First-principles data

rock-salt AgF (Fm-3m) by PBE+D3 -> volume 15 Å³ per atom; vs experimental value: volume = 14.89 Å³/atom (diffraction)
rhombohedral Cr₂O₃ (R-3c) by HSEsol -> formation energy -2.4 eV per atom; vs experimental value: formation enthalpy = -2.3624 eV/atom (298 K)
cubic Na₂S by DFT-LDA -> volume 22 Å³ per atom; vs experimental value: volume = 23.39 Å³/atom (diffraction)
orthorhombic Dy₄GaSbS₉ (Aea2) by r2SCANh -> lattice constant a 13.472 Å, lattice constant b 13.830 Å, lattice constant c 14.085 Å; vs experimental value: a = 13.476, b = 13.81, c = 14.011 Å (293 K, diffraction, on the paper's own axes)
Cs2Cd3Te4 (Ibam), on the r2SCAN+rVV10 structure by G₀W₀@r2SCAN, plus r2SCAN's shift by spin-orbit coupling -> computed band gap 2.8 eV; vs experimental value: band gap = 2.45 eV (single crystal, direct, undoped)
Heusler Ru₂TiSi by r2SCAN meta-GGA -> lattice constant a 5.959 Å; vs experimental value: a = 5.96 Å (L2_1, powder, XRD Rietveld refinement)
MnP-type PtSi by rev-vdW-DF2 -> volume 15 Å³ per atom; vs experimental value: volume = 14.95 Å³/atom (diffraction)
monoclinic Li2ZrO3 (C2/c) by r2SCAN meta-GGA -> lattice constant a 5.364 Å, lattice constant b 9.035 Å, lattice constant c 5.391 Å, cell angle β 111.92 degrees; vs experimental value: a = 5.427, b = 9.031, c = 5.423 Å (powder X-ray diffraction, on the paper's own axes)